PET-OMAD-S (machine-learned potential) run on Ag3 Cu1 [P4/mmm] finished: elastic constant C44 = 55.69 GPa, Hill-averaged Poisson ratio = 0.356, longitudinal sound velocity vl (polycrystalline) = 4.031 km/s, aggregate shear-wave velocity VS = 1.904 km/s, Debye temperature derived from elastic moduli = 256.8 K
PET-MAD-S 1.6 (machine-learned potential) run on ordered NbW0.5Mo0.5 [P4mm] finished: elastic constant C44 = 50.99 GPa, Hill-averaged Poisson ratio = 0.330, longitudinal sound velocity vl (polycrystalline) = 4.527 km/s, aggregate shear-wave velocity VS = 2.281 km/s, Debye temperature derived from elastic moduli = 296.4 K
MACE-MPA-0+D3(BJ) (machine-learned potential) run on Al1 Sb1 Se3 [R3m] finished: elastic constant C44 = 11.08 GPa, Hill-averaged Poisson ratio = 0.297
MACE-MPA-0 (machine-learned potential) run on Au1 Ir1 Ti4 [P4/mmm] finished: elastic constant C44 = 97.10 GPa, Hill-averaged Poisson ratio = 0.323, longitudinal sound velocity vl (polycrystalline) = 5.122 km/s, aggregate shear-wave velocity VS = 2.619 km/s, Debye temperature derived from elastic moduli = 345.1 K
DFT-PBEsol run on ordered HgS0.4Se0.2Te0.4 [R3m] finished: elastic constant C44 = 11.95 GPa, Hill-averaged Poisson ratio = 0.368, longitudinal sound velocity vl (polycrystalline) = 2.917 km/s, aggregate shear-wave velocity VS = 1.332 km/s, Debye temperature derived from elastic moduli = 144.5 K
SevenNet-0 (machine-learned potential) run on Cu1 Nb1 Ta1 W1 [P4mm] finished: elastic constant C44 = 27.68 GPa, Hill-averaged Poisson ratio = 0.435, longitudinal sound velocity vl (polycrystalline) = 4.063 km/s, aggregate shear-wave velocity VS = 1.377 km/s, Debye temperature derived from elastic moduli = 184.1 K
PET-MAD-S 1.6+D3(BJ) (machine-learned potential) run on ordered Hf0.5Ti1.5GeC3 [P3m1] finished: elastic constant C44 = 49.08 GPa, Hill-averaged Poisson ratio = 0.303, longitudinal sound velocity vl (polycrystalline) = 6.607 km/s, aggregate shear-wave velocity VS = 3.511 km/s, Debye temperature derived from elastic moduli = 496.0 K
DFT-PBEsol run on ordered In0.5Al0.5P0.25Sb0.75 [R3m] finished: elastic constant C44 = 22.86 GPa, Hill-averaged Poisson ratio = 0.287, empirical Vickers hardness estimate = 3.923 GPa, longitudinal sound velocity vl (polycrystalline) = 4.262 km/s, aggregate shear-wave velocity VS = 2.328 km/s, Debye temperature derived from elastic moduli = 250.3 K
MACE-MPA-0+D3(BJ) (machine-learned potential) run on Hf1 S3 Se3 Zr2 [P3m1] finished: elastic constant C44 = 6.75 GPa, Hill-averaged Poisson ratio = 0.271
DFT (LDA) run on fcc Pb finished: elastic constant C44 = 21.26 GPa, Hill-averaged Poisson ratio = 0.384, longitudinal sound velocity vl (polycrystalline) = 2.458 km/s, aggregate shear-wave velocity VS = 1.068 km/s, Debye temperature derived from elastic moduli = 116.6 K [experiment: C44 = 14.4 GPa (single crystal, 293 K, ultrasonic), Poisson's ratio = 0.425, longitudinal speed of sound = 2.16 km/s (polycrystal, 295 K), transverse speed of sound = 0.69 km/s (298 K), Debye temperature = 88 K (fcc)]
PET-OMat-S (machine-learned potential) run on MgIn2Te4 [P-42m] finished: elastic constant C44 = 14.91 GPa, Hill-averaged Poisson ratio = 0.279, longitudinal sound velocity vl (polycrystalline) = 2.726 km/s, aggregate shear-wave velocity VS = 1.510 km/s, Debye temperature derived from elastic moduli = 150.5 K
PET-OMAD-S (machine-learned potential) run on ordered Ta0.2Nb0.8 [I4/mmm] finished: elastic constant C44 = 16.31 GPa, Hill-averaged Poisson ratio = 0.433, longitudinal sound velocity vl (polycrystalline) = 4.164 km/s, aggregate shear-wave velocity VS = 1.432 km/s, Debye temperature derived from elastic moduli = 186.5 K [experiment: Ta0.2Nb0.8 (alloy, Im-3m): Debye temperature = 257 K (calorimetric, low-temperature specific heat)]